Simulation summary

formula  symmetry  case  experiment  method  remark  result
GeBiTe3  R-3, No. 148  +1.5% strain applied along the [1-100] axis  -  HSE06+D3(BJ)  without LO-TO splitting  maximum zone-center phonon frequency (no LO-TO splitting) 301 cm^-1
cubic CaF2  -  -1% strain applied along the [110] axis  unstrained CaF2 (Fm-3m): volume 13.50 Å³/atom (100 K, diffraction)  DFT-r2SCAN  -  volume 13.4 Å³/atom
Pt2InZn  Pmmm, No. 47  -  -  PET-OMAD-S (machine-learned potential)  -  volume 15.6 Å³/atom
BaH2CdO2Cl2  P3m1  -  -  DFT-HSE06  -  frequency of the lowest Γ-point optical mode (negative values denote imaginary frequencies) 37.44 cm^-1
WMoS3Se  P3m1  at 2 GPa  -  DFT (LDA)  -  volume 17.0 Å³/atom
ordered Zn0.25Cd0.75Te0.75Se0.25  R3m, No. 160  -  -  PET-OMAD-S (machine-learned potential)  -  compression modulus 44 GPa
Zr2AgCd  P4/mmm, No. 123  at the lattice parameters of Zr2AgZn  -  DFT-r2SCAN  -  frequency of the lowest Γ-point optical mode (negative values denote imaginary frequencies) 108.4 cm^-1
Mn3Mg2STe4  R3m, No. 160  -  -  DFT-HSE06  not the ground state  largest on-site spin moment 4.673 μB